When HgCl in Pm-3m is calculated with DFT (LDA) (remark: doubtful: it includes the strain energy of another functional's geometry), the energy relative to the I4/mmm phase is 428.3 meV/atom.

When WC-type MoP (at a pressure of 2.5 GPa) is calculated with DFT-PBE, the volume change is -1.126 %.

When a 2D sheet of Hf3S5Se (both in-plane lattice constants changed by -0.75%) is calculated with RPBE, the CBM effective mass is 0.43 m0.

We ran PET-OMAD-S (machine-learned potential) on LuCuSn in P63mc (+1.6% biaxial strain in the (10-10) plane) and found that its volume is 20.5 Å^3/atom.

When B2 RuHf in Pm-3m, No. 221 (biaxially strained by -3% in the (110) plane) is calculated with DFT-PBEsol, the lowest ω_opt(Γ) (< 0 if imaginary) is 169.3 cm^-1.

We ran DFT-PBE on ordered Hf0.5Zr0.25Ti0.25O2 in C2/m, No. 12 and found that its theoretical smallest valence-to-conduction band gap at the same k-point is 2.458 eV.

When NiCoMoSi6 in Imm2, No. 44 is calculated with DFT-PBE, the density ρ is 5.032 g/cm³, the mean nearest-neighbour distance is 2.347 angstrom, the unit-cell edge length a is 3.647 angstrom, the length of lattice vector b is 6.297 angstrom, the unit-cell parameter c is 10.98 angstrom and the average distance from the Mo site to its 8 nearest neighbors is 2.563 angstrom.

When Zn2MgO3 in P3m1, No. 156 (biaxially strained by +1.5% in the (0001) plane) is calculated with vdW-DF-C09, the direction-averaged hole mass mh (harmonic mean) is 0.824 m0.

When TaCrC2 in P4/mmm, No. 123 (using the VTaC2 cell parameters) is calculated with PET-OMat-S (machine-learned potential), the modulus of rigidity (Hill average) is 154.9 GPa, the Hill-averaged Young's modulus is 382.7 GPa, the elastic constant C11 is 441.7 GPa, the elastic constant C12 is 188.0 GPa, the elastic constant C13 is 93.63 GPa and the elastic constant C33 is 533.3 GPa.

We ran DFT-PBE on ordered Zr0.25Ti0.75Si in Pm, No. 6 (applied [100]–[010] shear of +5.4%) and found that its mean nearest-neighbour distance is 2.482 angstrom, its d_min(Zr–first shell) is 2.640 angstrom and its distance from zirconium to the furthest atom in its first coordination sphere is 2.874 angstrom.

We ran DFT-PBEsol on ordered Zr0.5Ti0.5O2 in P-4m2, No. 115 (at a pressure of 8 GPa) and found that its volume is 10.0 Å^3/atom.

We ran DFT-PBE on NaLiNb2O6 in R3 and found that its CBM effective mass is 1.47 m0.

When Zn5CdS3Se3 in Cm, No. 8 (biaxially strained by +1.5% in the (100) plane) is calculated with DFT (LDA), the CBM effective mass is 0.12 m0.

We ran DFT-PBEsol on Ruddlesden-Popper SnSr2O4 in I4/mmm, No. 139 (biaxially strained by -1.2% in the (100) plane) (remark: without LO-TO splitting) and found that its maximum zone-center phonon frequency (no LO-TO splitting) is 746 cm^-1.

We ran DFT (r2SCAN) on cubic double perovskite NbYBa2O6 (+1.5% biaxial (001) strain at constant perpendicular cell length) and found that its mean nearest-neighbour distance is 2.232 angstrom, its d_min(Ba–first shell) is 3.016 angstrom and its distance from barium to the furthest atom in its first coordination sphere is 3.038 angstrom.

We ran SevenNet-l3i5 (machine-learned potential) on Ga2Ca in P6_3/mmc, No. 194 and found that its volume is 21.7 Å^3/atom.

When AgCoO2 in R-3m (-0.75% uniaxial strain along [0001]) is calculated with DFT-PBEsol, the volume is 10.7 Å^3/atom.

In experiments on MoS2 (P63/mmc), the highest zone-centre phonon is 470 cm⁻¹ (300 K, infrared reflectivity). We ran GFN1-xTB (tight binding) on 3R-MoS2 in R3m, No. 160 (remark: doubtful: it relaxed to a cell whose proportions differ from the given one's by over 8%; without LO-TO splitting) and found that its maximum zone-center phonon frequency (no LO-TO splitting) is 403 cm^-1.

In the lab, unstrained WO3 (P21/c) shows an electron mass of 0.9 m_e (298 K, approximate value). When WO3 in P4/nmm (+2.25% uniaxial strain along [001], other dimensions held) is calculated with r2SCAN+rVV10 (remark: doubtful), the CBM effective mass is 0.26 m0.

We ran SevenNet-0 (machine-learned potential) on Co3Rb2S4 in Fmmm, No. 69 and found that its lowest ω_opt(Γ) (< 0 if imaginary) is -57.34 cm^-1.

We ran DFT-PBE on TaHfC2 in R-3m, No. 166 (using the HfZrC2 cell parameters) and found that its theoretical band gap Eg is 0.00 eV.

We ran DFT-PBEsol on hcp Co in P6_3/mmc, No. 194 (under uniaxial strain of +1% in the [0001] direction) and found that its ⟨ε⊥⟩ is -0.206 %.

When ordered Sn0.5Ge0.5O2 in Cc, No. 9 (using the SnSiO4 cell parameters) is calculated with DFT-PBE, the mean nearest-neighbour distance is 1.817 angstrom and the average distance from the Ge site to its 4 nearest neighbors is 1.755 angstrom.

When CdZnS2 in P-4m2 (-1% biaxial strain in the (110) plane) is calculated with WC, the theoretical smallest valence-to-conduction band gap at the same k-point is 1.194 eV.